Computed values

WC predicts that ordered Nb₀.₅Ta₀.₅Si₂ in F222 has an electronic DOS in a window of about ±0.4 eV centered on the Fermi energy of 0.317 states/eV per atom.

PBE predicts that VTaN₂ in Imm2 has an electronic DOS in a window of about ±0.4 eV centered on the Fermi energy of 0.142 states/eV per atom.

RPBE predicts that HfTi in P-6m2 (1 + 1 superlattice) has an electronic DOS in a window of about ±0.4 eV centered on the Fermi energy of 1.177 states/eV per atom.

PBEsol predicts that ordered Hf₂.₅Ti₂.₅Nb in Pm ((1,1) superlattice) has an electronic DOS in a window of about ±0.4 eV centered on the Fermi energy of 1.385 states/eV per atom.

PBEsol gives Ni₂PtRuSi₂Ge₂ in Pm ((1,1) superlattice) (remark: doubtful: the average over energy may be far from the value at the Fermi level itself, and can even change the other way) an electronic DOS in a window of about ±0.4 eV centered on the Fermi energy of 0.351 states/eV per atom.

PBE predicts that Cu₂Ni₂RhCo in Pmm2 ((1,1) superlattice) has an electronic DOS in a window of about ±0.4 eV centered on the Fermi energy of 1.225 states/eV per atom, a degree of spin polarisation around E_F of -52.69 % and a maximum local spin moment of 1.747 Bohr magnetons.

LDA gives HfNbZrCN₂ in P4/mmm ((1,1) superlattice) an electronic DOS in a window of about ±0.4 eV centered on the Fermi energy of 0.335 states/eV per atom.

PBEsol predicts that Ni in Fm3̄m has an electronic DOS in a window of about ±0.4 eV centered on the Fermi energy of 1.526 states/eV per atom, a degree of spin polarisation around E_F of -65.59 %, a maximum local spin moment of 0.628 Bohr magnetons, a direction-averaged ω_p of 7.240 eV and a mean ρ_0 × λ over crystal directions of 3.909 10⁻¹⁶ Ω m². Experiment gives it an ordered moment of 0.62 μB (for Ni, neutron scattering) and a plasma energy of 4.88 eV (Drude fit by eye to infrared optical constants). Experiment gives Ni (Fm-3m) a product of resistivity and mean free path of 18.3 10⁻¹⁶ Ω m² (film, 295 K, by Fuchs' model, Fuchs-Sondheimer fit of resistivity against thickness).

WC predicts that Pb₂Pt₃TeS in R3m has an electronic DOS in a window of about ±0.4 eV centered on the Fermi energy of 0.306 states/eV per atom.

PBEsol predicts that ordered SnSSe₀.₂₅Te₀.₇₅ in Cm has an electronic DOS in a window of about ±0.4 eV centered on the Fermi energy of 0.217 states/eV per atom.

PBE predicts that Al₂In₂PNSb₂ in P3m1 ((2,2) superlattice) has an electronic DOS in a window of about ±0.4 eV centered on the Fermi energy of 0.139 states/eV per atom.

PBE predicts that GdGeSn in I4̄m2 has an electronic DOS in a window of about ±0.4 eV centered on the Fermi energy of 0.988 states/eV per atom, a degree of spin polarisation around E_F of -54.94 % and a maximum local spin moment of 6.983 Bohr magnetons.

LDA predicts that TaYGe₂ in Pmc2₁ has an electronic DOS in a window of about ±0.4 eV centered on the Fermi energy of 0.387 states/eV per atom.

PBE predicts that Hf₃O in P6₃22 has an electronic DOS in a window of about ±0.4 eV centered on the Fermi energy of 0.540 states/eV per atom.

LDA predicts that PdNiPt₂Ge₄ in Pm ((1,1) superlattice) has an electronic DOS in a window of about ±0.4 eV centered on the Fermi energy of 0.284 states/eV per atom.

PBE predicts that Pt2GeSi in Pmc21 has an electronic DOS in a window of about ±0.4 eV centered on the Fermi energy of 0.265 states/eV per atom.

PW91 predicts that ordered YAlSi₀.₅Ge₀.₅ in C2/m ((2,2) superlattice) has an electronic DOS in a window of about ±0.4 eV centered on the Fermi energy of 0.304 states/eV per atom.

LDA predicts that AuLuGe in P6₃mc has an electronic DOS in a window of about ±0.4 eV centered on the Fermi energy of 0.159 states/eV per atom.

PW91+U gives Tl₂Sr in P6₃/mmc an electronic DOS in a window of about ±0.4 eV centered on the Fermi energy of 0.293 states/eV per atom.

revPBE predicts that InTaSe₂ in P6̄m2 has an electronic DOS in a window of about ±0.4 eV centered on the Fermi energy of 0.465 states/eV per atom.

LDA (VWN) gives AuCu3-type ThSn3 in Pm-3m an electronic DOS in a window of about ±0.4 eV centered on the Fermi energy of 0.733 states/eV per atom.

PBEsol predicts that ordered IrNiGe₀.₅Si₁.₅ in Pm has an electronic DOS in a window of about ±0.4 eV centered on the Fermi energy of 0.327 states/eV per atom.

MS2 predicts that dhcp Al has an electronic DOS in a window of about ±0.4 eV centered on the Fermi energy of 0.401 states/eV per atom.

PBEsol gives CaSrN in P2/m ((1,1) superlattice) an electronic DOS in a window of about ±0.4 eV centered on the Fermi energy of 0.323 states/eV per atom.

PBE predicts that SnAlZnNa₆ in C2/m ((2,2) superlattice) has an electronic DOS in a window of about ±0.4 eV centered on the Fermi energy of 0.354 states/eV per atom.

LDA (VWN) predicts that ordered Hf₀.₂₅Ti₀.₂₅Zr₀.₅N in Pmm2 ((1,1) superlattice) has an electronic DOS in a window of about ±0.4 eV centered on the Fermi energy of 0.293 states/eV per atom.

MS2 gives InCuAuAg in Pmm2 ((1,1) superlattice) an electronic DOS in a window of about ±0.4 eV centered on the Fermi energy of 0.284 states/eV per atom.

TPSS predicts that Al₂Ga₂SiCO₂ in P3m1 ((2,2) superlattice) has an electronic DOS in a window of about ±0.4 eV centered on the Fermi energy of 0.238 states/eV per atom.

r2SCAN gives LaCo2Ge2 in I4/mmm an electronic DOS in a window of about ±0.4 eV centered on the Fermi energy of 0.742 states/eV per atom.

LDA predicts that hcp Au in P6₃/mmc (remark: doubtful) has an electronic DOS in a window of about ±0.4 eV centered on the Fermi energy of 0.305 states/eV per atom.

PBEsol gives Ti2Nb2Si3Pd in Pmmm an electronic DOS in a window of about ±0.4 eV centered on the Fermi energy of 0.657 states/eV per atom.

PBE predicts that CoNiSi in Pnma has an electronic DOS in a window of about ±0.4 eV centered on the Fermi energy of 0.702 states/eV per atom.